Calculated properties

Within DFT-LDA, F2 Ge1 [#225] is found to have a volume of 13 Å³ per atom. As measured, F2 Ge1 (P212121) has a volume of 16.73 Å³/atom (diffraction). Cd1 Se4 Y2 [#156] was studied in B3LYP, where its calculated band gap equals 1.5 eV. Within r2SCAN+rVV10, wurtzite InSb is found to have a bulk modulus of 45 GPa. In experiments on InSb (zincblende, F-43m), the bulk modulus is 47 GPa. ordered Ta₀.₃₇₅Nb₀.₆₂₅N [#156] was studied in r2SCAN meta-GGA, where its lattice constant a equals 2.948 Å, its lattice constant c equals 23.05 Å, its density equals 10.71 g/cm³, its mean distance to the nearest neighbour equals 2.227 Å, its shortest distance from N to its first shell of neighbours equals 2.222 Å and its longest distance from N to its first shell of neighbours equals 2.239 Å. Within optB88-vdW, θ-TaN (ε_biax = -3% in the (0001) plane) (remark: without LO-TO splitting) is found to have a highest zone-center phonon of 566 cm⁻¹. hcp Ru [P63/mmc] (-2.4% biaxial strain in the (10-10) plane, other dimensions held) was studied in rSCAN, where its calculated band gap equals 0.0 eV. Experimentally, unstrained Ru (hexagonal, P63/mmc) has a band gap of 0 eV (a metal, no gap). gamma-GaSe [#160] (+2.4% biaxial strain parallel to (0001), zero out-of-plane strain) was studied in r2SCAN meta-GGA, where its hole mass (harmonic mean over directions) equals 0.295 m_e. Experiment gives GaSe (phase not stated) a hole mass of 0.5 m_e (density-of-states, approximate value, p-type, Hall constant). Within DFT (PBE), ordered HgS₀.₄Se₀.₄Te₀.₂ [#44] (ordered Imm2 structure with 29% unlike-atom pairs) is found to have a calculated band gap of 0.0 eV.